At the PET-MAD-S 1.6 (machine-learned potential) level, NaCl-type cadmium selenide (+2.4% biaxial strain in (110), no Poisson relaxation) shows a lowest optical phonon at the zone centre (negative if imaginary) of 59.85 cm⁻¹. Experiment gives SnSe2 (P-3m1) at ambient pressure a thermal conductivity of 6.9 W/(m K) (single crystal, in the basal plane, 300 K, laser flash). According to r2SCAN+D3(BJ), 1T-tin diselenide (at a pressure of 1 GPa) has a lowest optical phonon at the zone centre (negative if imaginary) of 127.9 cm⁻¹, a mean lattice thermal conductivity at 300 K of 7.268 W/(m K), a lattice thermal conductivity across the c axis at 300 K of 9.905 W/(m K) and a mean lattice thermal conductivity at 300 K with a single isotope of each element of 7.421 W/(m K).